DFT results

RhOsO4 (Cmmm) / r2SCAN / atomic volume: 10.6 Å³ per atom
orthorhombic IrKO$_{3}$ (#63) / r2SCAN / atomic volume: 12.9 Å³ per atom
Mg2InTe2I3 (P3m1) / r²SCAN+rVV10 / atomic volume: 34.4 Å³ per atom
U₄PdGa₁₂ (Im-3m) / r2SCAN / atomic volume: 18.8 Å³ per atom
orthorhombic SrRa$_{2}$F$_{6}$ (#71) / HSE06 / atomic volume: 19.9 Å³ per atom
monoclinic LaCBr (#12) / r²SCAN+rVV10 / atomic volume: 25.2 Å³ per atom
monoclinic gold monosulfide (AuS) (#12) / r²SCAN+rVV10 / atomic volume: 20.9 Å³ per atom
cubic lead diiodide (PbI$_{2}$) (#224) / r²SCAN+rVV10 / atomic volume: 57.9 Å³ per atom [measured: PbI2 (R-3m): volume = 41.84 Å³/atom (diffraction)]
tetragonal Al$_{4}$AuPd (#141) / r2SCAN / atomic volume: 17.6 Å³ per atom
orthorhombic CrScB$_{4}$ (#65) / PBE / atomic volume: 9.0 Å³ per atom
tetragonal Al$_{3}$Ga$_{2}$Sc (#123) / r2SCAN / atomic volume: 16.9 Å³ per atom
TaTe3 (P21/m) / r²SCAN+D4 / atomic volume: 28.7 Å³ per atom